Computed values

1. GaBiAl2O6 (space group #146), superlattice, 1/1 stacking: HSE V/N 10 Å³ per atom
2. β-CuCNS (space group #160): r²SCAN V/N 17 Å³ per atom; vs measured: CuCNS (Pbca): volume = 16.53 Å³/atom (diffraction)